According to r²SCAN, Ag2CdSiS4 (I-42m) has an ε_∞ (r2SCAN) of 5.86.
According to r²SCAN, M-YTaO4 (C2/c) has an ε_∞ (r2SCAN) of 4.30.
At the r²SCAN level, MgCd2S3 (Cmc2_1) shows an ε_∞ (r2SCAN) of 4.75.
At the r²SCAN level, BiInTe (Pnma) shows an ε_∞ (r2SCAN) of 13.32.
According to r²SCAN, delafossite CuAlO2 (R-3m) has an ε_∞ (r2SCAN) of 5.25. In the lab, it shows an electronic permittivity of 3.6 (single crystal, along c, refractive index from interference fringes).
At the r²SCAN level, GeTeS (P2_1/c) shows an ε_∞ (r2SCAN) of 8.24.
According to r²SCAN, Al4CO4 (Cmc2_1) has an ε_∞ (r2SCAN) of 3.14.
According to r²SCAN, MgBeTe2 (I-42d) has an ε_∞ (r2SCAN) of 6.04.
According to r²SCAN, CaBi2O4 (C2/m) has an ε_∞ (r2SCAN) of 4.84.
According to r²SCAN, chalcopyrite ZnGeP2 (I-42d) has an ε_∞ (r2SCAN) of 10.57. Measurements on ZnGeP2 (I-42d) find an electronic permittivity of 10.07 (chalcopyrite).
According to r²SCAN, In3Al8AsP12 (P1) has an ε_∞ (r2SCAN) of 9.60.
At the r²SCAN level, PbSe (Cmcm) shows an ε_∞ (r2SCAN) of 15.14. As measured, PbSe (cubic, Fm-3m) has an electronic permittivity of 24.
According to r²SCAN, Sr3Ga4O9 (P-1) has an ε_∞ (r2SCAN) of 3.11.
At the r²SCAN level, KAgZrS3 (P2_1/m) shows an ε_∞ (r2SCAN) of 6.05.
According to r²SCAN, CuIn3P2Te2 (Cmm2) has an ε_∞ (r2SCAN) of 11.77.
According to r²SCAN, Pb3O2Br2 (Pnma) has an ε_∞ (r2SCAN) of 4.95.
According to r²SCAN, CuBC4N4 (P-43m) has an ε_∞ (r2SCAN) of 3.12.
At the r²SCAN level, MgZn4S5 (I-4) shows an ε_∞ (r2SCAN) of 5.04.
At the r²SCAN level, CdAlSbTe (R3m) shows an ε_∞ (r2SCAN) of 8.96.
According to r²SCAN, Sr6ScAl(BO3)6 (R-3) has an ε_∞ (r2SCAN) of 3.07.
According to r²SCAN, Ga4SnO8 (C2/m) has an ε_∞ (r2SCAN) of 3.64.
According to r²SCAN, HgZn3S4 (Pmn2_1) has an ε_∞ (r2SCAN) of 6.01.
At the r²SCAN level, BaCu2SnSe4 (Ama2) shows an ε_∞ (r2SCAN) of 8.58.
According to r²SCAN, C4O2S4 (P2_1/c) has an ε_∞ (r2SCAN) of 3.53.